Computed values

rev-vdW-DF2 gives chalcostibite copper antimony disulfide (space group Pnma, No. 62) a ΔH_f of -0.36 eV per atom. Experimentally, CuSbS2 (Pnma) has a formation enthalpy of -126.9 kJ/mol (powder, 298 K, EMF with a Cu+ solid electrolyte). PBEsol0 predicts that Cs4ZnCdSb2H2 (space group Pm, No. 6) has a calculated bandgap of 2.53 eV. LDA gives Ag3NbO4 (space group I-42m, No. 121) a calculated E_g (direct) of 0.346 eV. WC gives K2TaNbO6 (space group Cm, No. 8) a calculated bandgap of 2.14 eV. Experimentally, KTa0.5Nb0.5O3 (alloy) has a band gap of 3.6 eV. LDA gives BaSrHgPb (space group F-43m, No. 216) a polycrystalline longitudinal sound velocity of 2.762 km/s, a transverse elastic wave velocity in the polycrystal of 1.563 km/s and a Θ_D (elastic) of 161.7 K. PBEsol predicts that FeCo4Ni8 (space group C2/m) (at 8 GPa) has a longest Fe bond length in the first coordination shell of 2.434 Å and a volumetric change of -3.142 %. HSE06 predicts that SrPb4Se4S (space group Immm, No. 71) has a length of lattice vector a of 4.352 Å, a lattice constant b of 6.139 Å, a lattice parameter c of 21.78 Å, a density ρ of 7.218 g/cm3, a mean nearest-neighbour distance of 3.057 Å and a shortest Se–neighbor distance in the first coordination shell of 3.071 Å. PBEsol gives Sr2LiAuO4 (space group P4/mmm, No. 123) a Θ_D (elastic) of 381.3 K. OFR2 predicts that In6GaP2Sb5 (space group R3m, No. 160) (remark: doubtful: it includes the strain energy of another functional's geometry) has a ΔH_f of -0.15 eV per atom. MACE-MPA-0 (machine-learned potential) predicts that LaBiO4 (space group C2/c, No. 15) (+0.5% axial strain in the [010] direction) has a cell volume per atom of 15.3 Å³/atom. HSE06+D3 predicts that germanium(IV) bromide (space group I-42m, No. 121) (at p = 6 GPa) has a length of lattice vector a of 5.069 Å, a lattice parameter c of 10.14 Å, a density ρ of 5.002 g/cm3, a mean nearest-neighbour distance of 2.254 Å, a shortest Br–neighbor distance in the first coordination shell of 2.254 Å and a longest Br bond length in the first coordination shell of 2.254 Å. EAM (force field) predicts that TiPt9Cu2 (space group I4/mmm, No. 139) (I4/mmm-type order, 56% pairs of dissimilar atoms) has a ΔE relative to the P4/mmm configuration of -2.559 meV/atom. N12 predicts that InGa3P2Sb2 (space group Cmm2, No. 35) (+3% axial strain in the [100] direction) (remark: doubtful: the gap is so narrow that the bands may be crossed or inverted) has a calculated bandgap of 0.11 eV. PBEsol+DMFT gives Ti4Ir2Si3Ge (space group Amm2) a largest persistent d-electron local moment in the paramagnet of 0.149 μB, a largest instantaneous d-electron local moment of 1.637 μB and a quasiparticle mass renormalisation of 1.157. rVV10 gives C10H4Br2N4S4 (space group P21/c, No. 14) (remark: without LO-TO splitting) a highest optical phonon frequency at Γ of 3140 1/cm. SCAN+rVV10 predicts that paratellurite (tellurium dioxide) has a cell volume per atom of 14.4 Å³/atom. Experimentally, it has a volume of 14.66 Å³/atom (diffraction). PET-MAD-S 1.6 (machine-learned potential) predicts that La2GaAl2Ge (space group P-6m2, No. 187) has a lowest ω_opt(Γ) (< 0 if imaginary) of -50.48 1/cm. HSE06+D3 predicts that rhombohedral sulphur (+0.75% isotropic strain within the (0001) plane) has a calculated bandgap of 3.40 eV. Experimentally, unstrained S (Fddd) has a band gap of 2.6 eV (300 K). M05-2X gives C52H62Si2 (space group P-1) a calculated E_g (direct) of 2.504 eV. PBEsol predicts that half-Heusler MnPtSn (space group F-43m, No. 216) has a DOS near E_F (about ±0.2 eV) of 0.635 states/eV per atom, a ⟨v_F⟩ of 5.051 10⁵ m/s, a spin polarization ratio near the Fermi energy of -20.78 %, a shear modulus (VRH average) of 29.66 GPa, a modulus of elasticity (Hill average) of 82.33 GPa and an elastic stiffness coefficient c11 of 153.4 GPa. HSE06+D3(BJ) predicts that selenium(IV) oxide (space group P42/mbc, No. 135) (-1.2% axial strain in the [100] direction) has a calculated bandgap of 4.99 eV. PBEsol predicts that β-magnesium pyrovanadate has a calculated bandgap of 2.75 eV. PBEsol gives RbCrVCl6 (space group P312, No. 149) a cell volume per atom of 27.1 Å³/atom. PET-OMAD-S (machine-learned potential) predicts that lithium aluminum disulfide (space group I-42d, No. 122) has a cell volume per atom of 19.5 Å³/atom. PBEsol gives UCo2Si2 (space group Fmmm, No. 69) (+3% biaxial strain in (001), no Poisson relaxation) a mean nearest-neighbour distance of 2.440 Å, a shortest Si–neighbor distance in the first coordination shell of 2.289 Å and a longest Si bond length in the first coordination shell of 2.419 Å. HSE06 gives beta-cesium lead tribromide (+2.4% isotropic strain within the (001) plane) a cell volume per atom of 42.8 Å³/atom. As measured, unstrained CsPbBr3 (Pnma) has a volume of 39.66 Å³/atom (293 K, diffraction). M06-SX predicts that Cd3Zn3SSe5 (space group P3m1, No. 156) has a calculated bandgap of 1.74 eV. r2SCAN gives CoIn2 (space group P6222, No. 180) (at p = 7.5 GPa) a cell volume per atom of 16.9 Å³/atom. When CoIn2 (Fddd) at ambient pressure is measured, the volume is 18.46 Å³/atom (diffraction). r2SCAN+rVV10 predicts that VRu2MoN4 (space group P3m1, No. 156) has a DOS near E_F (about ±0.2 eV) of 0.640 states/eV per atom. r2SCAN predicts that SrZnBiSb (space group I4/mmm) has an elastic stiffness coefficient c44 of 19.81 GPa, a Poisson's ratio (Voigt–Reuss–Hill average) of 0.266, a polycrystalline longitudinal sound velocity of 3.164 km/s, a transverse elastic wave velocity in the polycrystal of 1.787 km/s and a Θ_D (elastic) of 192.4 K. PBEsol gives Rb5RhSeO2 (space group P4/mmm, No. 123) a ΔH_f of -0.96 eV per atom. EAM (force field) gives AlCu5 (space group P2/m, No. 10) a shear modulus (VRH average) of 17.37 GPa, a modulus of elasticity (Hill average) of 48.87 GPa, a Poisson's ratio (Voigt–Reuss–Hill average) of 0.407, a polycrystalline longitudinal sound velocity of 3.834 km/s, a transverse elastic wave velocity in the polycrystal of 1.517 km/s and a Θ_D (elastic) of 219.7 K.